DFT results

formula; symmetry; system; expt.; theory; remark; result
PbGe3S4; No. 6; -; -; r²SCAN+rVV10; -; "shear modulus 24 GPa; Young's modulus 59 GPa"
NiSO4; Cmcm; -; -; r2SCAN; -; magnetic moment 0.0 μB/atom
YPtP; No. 187; -; -; r2SCAN; -; "shear modulus 54 GPa; Young's modulus 142 GPa"
La3CrSi6O18; No. 149; -; -; HSE06; -; calculated band gap 5.0 eV
Cd3TeS2; Cmc21; (110) surface; -; r2SCAN; -; ionization potential 6.1 eV
(100)-oriented RhSnS surface; No. 14; -; -; r²SCAN+rVV10; -; surface energy 1.2 J/m2
(101)-oriented Y4C5 surface; No. 10; -; -; r2SCAN; -; surface energy 1.1 J/m2
ZrHg; No. 123; -; -; r²SCAN+rVV10; the magnetic order is undecided; "largest atomic moment 0.49 μB; magnetisation 0.00 T; size of the spin polarisation at Fermi level 0.00 %; lead of parallel spins over the best other order -2 meV per magnetic atom"
(010)-oriented SrCaCrNbO6 surface; No. 7; on: anion; -; r²SCAN+U; -; adsorption energy of H on an anion -0.99 eV
(001)-oriented TiMoN2 surface; No. 59; -; -; r2SCAN; on (001), with the saddle 0.18 eV below the gas; barrier to splitting gaseous H2O in r2SCAN 0.00 eV
Ni2Si3; P63/mmc; (20-25) surface, no spin; -; r2SCAN; -; surface energy 1.7 J/m2
BaSe2S; No. 113; -; -; DD-r²SCANH with spin-orbit coupling; -; excess of the least direct gap over the band gap by DD-r2SCANH 0.08 eV
Y3ThBi4; Cmmm; -; -; r²SCAN+rVV10; -; volume 32 Å³/atom
HoNiGe2; No. 63; -; -; r2SCAN; 4f moments left out; magnetic moment 0.0 μB/atom
CrSi; P213; -; volume 12.33 Å³/atom (diffraction); r²SCANh; -; volume 12 Å³/atom
GaAlTe2; P-6m2; -; -; HSE06; -; volume 34 Å³/atom
In2MoO6; No. 136; -; -; r²SCAN+rVV10; -; volume 12 Å³/atom
Y10Ga3Si3; No. 189; -; -; r²SCAN+rVV10; -; volume 25 Å³/atom
Zr4Cu3; No. 139; -; -; r2SCAN; -; "shear modulus 47 GPa; Young's modulus 123 GPa"
(20-1)-oriented CrRh2Te4 surface; No. 12; -; -; r2SCAN; -; work function 4.7 eV
(112)-oriented Nb15CoB16 surface; No. 35; -; -; r2SCAN; -; surface energy 3.3 J/m2
Ag2CdGeTeS3; Cm; -; -; HSE06; -; "calculated least direct gap 1.19 eV; calculated band gap with spin-orbit coupling 1.12 eV"
GdGaO3; No. 62; lithium interstitial defect; -; r2SCAN; -; "binding energy of one added Li atom -2.44 eV; voltage for one added Li atom -2.44 V; volume that one added Li atom takes up 12.7 Å³; change of the cell's net moment with one Li atom added 0.01 μB"
(001)-oriented CaV2O6 surface; No. 62; -; -; r2SCAN; -; adsorption energy of H on an anion -0.52 eV